DFT results

ordered ZnSe0.8S0.2 in I-4, tetragonal; G0W0 with spin-orbit coupling; calculated energy gap: 2.74 eV; vs observed: ZnSe0.8S0.2 (P63mc): band gap = 2.84 eV (nanostructure, UV-vis absorption edge)
Ba2CuScO4 in P4/mmm, tetragonal; r2SCAN0; calculated energy gap: 4.44 eV
BaSrTa2O7 in Immm; r²SCAN; calculated energy gap: 2.74 eV
Li2GeF6 in P321; r2SCAN+rVV10; calculated energy gap: 7.55 eV
Sr2GaSbO6 in R-3, rhombohedral; HSE06; calculated energy gap: 3.25 eV; vs observed: Sr2GaSbO6 (B-site ordered tetragonal double perovskite, I4/m): band gap = 3.83 eV (powder, 300 K, diffuse reflectance)
Ba2Mg3F10 in C2/m, monoclinic; G0W0 with spin-orbit coupling; calculated energy gap: 11.82 eV
pyrite-type SiN2; HSE06; calculated energy gap: 6.73 eV
MgInBr3 in Pnma; DD-RSH-CAM with spin-orbit coupling; calculated energy gap: 3.03 eV
sodalite-type Sr4Al6WO16 in I-43m, cubic; DD-RSH-CAM with spin-orbit coupling; calculated energy gap: 7.73 eV
Hf2Pd3P3 in Pnma, orthorhombic; PBEsol; calculated energy gap: 0.00 eV
ordered ZnTe0.5Se0.5 in P-4m2, tetragonal; HSE06; calculated energy gap: 1.99 eV; vs observed: ZnTe0.5Se0.5 (alloy, F-43m): band gap = 2.12 eV
CdAsP in I212121; HSE06; calculated energy gap: 1.17 eV
yttrium nickel borocarbide in I4/mmm, tetragonal; r²SCAN; calculated energy gap: 0.00 eV; vs observed: band gap = 0 eV (a metal, no gap)
Cs3Nd(PO4)2 in P-3m1, trigonal; HSE06 (remark: 4f levels left out); calculated energy gap: 6.37 eV
ThTaN3 in Pnma, orthorhombic; HSE06; calculated energy gap: 1.53 eV
LaGaTe2 in P2_1/m, monoclinic; r2SCAN+rVV10; calculated energy gap: 1.27 eV
Sr5Nb4O15 in P-3c1, trigonal; HSE06; calculated energy gap: 4.40 eV; vs observed: band gap = 4.04 eV (powder, diffuse reflectance onset)
beta-beryllium oxide; HSE06; calculated energy gap: 9.14 eV; vs observed: BeO (P63mc): band gap = 10.6 eV
Ag2MgSiTe4 in I-42m, tetragonal; DD-r2SCANH with spin-orbit coupling; calculated energy gap: 1.41 eV
Ce2Ir3Al9 in Cmcm, orthorhombic; r²SCAN; calculated energy gap: 0.00 eV
CdAl4P4Se in R3m, rhombohedral; HSE06; calculated energy gap: 2.26 eV
half-Heusler hafnium nickel tin in F-43m, cubic; HSE06; calculated energy gap: 0.47 eV; vs observed: band gap = 0.49 eV (roughly, above 200 K, from the activation of conduction, on a single crystal)
Ag3BiMg2O6 in R-3c, rhombohedral; r²SCAN; calculated energy gap: 0.71 eV
Ca5Al2 in P21/m; r²SCAN; calculated energy gap: 0.00 eV